First-principles data

When tetragonal Cu<sub>2</sub>Te<sub>2</sub>O<sub>5</sub>Cl<sub>2</sub> [P-4, tetragonal] is calculated with hybrid DFT (HSE06), the magnitude of the largest Cu magnetic moment within atomic spheres is 0.72 μ_B. Measurements on Cu2Te2O5Cl2 (P-4) find an ordered moment of 0.88 μB (single crystal, for Cu, 2 K, single-crystal neutron diffraction with polarimetry).
We ran hybrid DFT (HSE06) on Eu2VMoO6 [P-1] and found that its magnitude of the largest Eu magnetic moment within atomic spheres is 6.37 μ_B, its magnitude of the largest V magnetic moment within atomic spheres is 1.43 μ_B and its magnitude of the largest Mo magnetic moment within atomic spheres is 1.01 μ_B.
We ran hybrid DFT (HSE06) on monoclinic LaBi<sub>3</sub>Fe<sub>4</sub>O<sub>12</sub> [Pm, monoclinic] and found that its magnitude of the largest Fe magnetic moment within atomic spheres is 3.99 μ_B.
We ran hybrid DFT (HSE06) on Ca3FeAlSi3O12 [Ia-3] and found that its magnitude of the largest Fe magnetic moment within atomic spheres is 4.09 μ_B.
When RbNpVO6 [C2] is calculated with hybrid DFT (HSE06), the magnitude of the largest Np magnetic moment within atomic spheres is 0.81 μ_B.
When rhombohedral MgTi<sub>4</sub>S<sub>8</sub> [R-3m, rhombohedral] is calculated with hybrid DFT (HSE06), the magnitude of the largest Ti magnetic moment within atomic spheres is 0.71 μ_B.
We ran hybrid DFT (HSE06) on trigonal RbNiCr<sub>2</sub>O<sub>8</sub> [P-3, trigonal] and found that its magnitude of the largest Ni magnetic moment within atomic spheres is 0.92 μ_B.
We ran hybrid DFT (HSE06) on monoclinic CaVP<sub>4</sub>O<sub>12</sub> [C2/c, monoclinic] and found that its magnitude of the largest V magnetic moment within atomic spheres is 2.27 μ_B.
We ran hybrid DFT (HSE06) on Ca2MnAlO6 [P21/c] and found that its magnitude of the largest Mn magnetic moment within atomic spheres is 2.48 μ_B and its magnitude of the largest O magnetic moment within atomic spheres is 0.20 μ_B.
When rhombohedral CaCr<sub>2</sub>HfO<sub>6</sub> [R3, rhombohedral] is calculated with hybrid DFT (HSE06), the magnitude of the largest Cr magnetic moment within atomic spheres is 2.46 μ_B.
When monoclinic RbCa(CO<sub>3</sub>)<sub>2</sub> [C2/c, monoclinic] is calculated with hybrid DFT (HSE06), the magnitude of the largest O magnetic moment within atomic spheres is 0.14 μ_B.
When rhombohedral LiAc<sub>2</sub>IrO<sub>6</sub> [R-3, rhombohedral] is calculated with hybrid DFT (HSE06), the magnitude of the largest Ir magnetic moment within atomic spheres is 0.92 μ_B and the magnitude of the largest O magnetic moment within atomic spheres is 0.11 μ_B.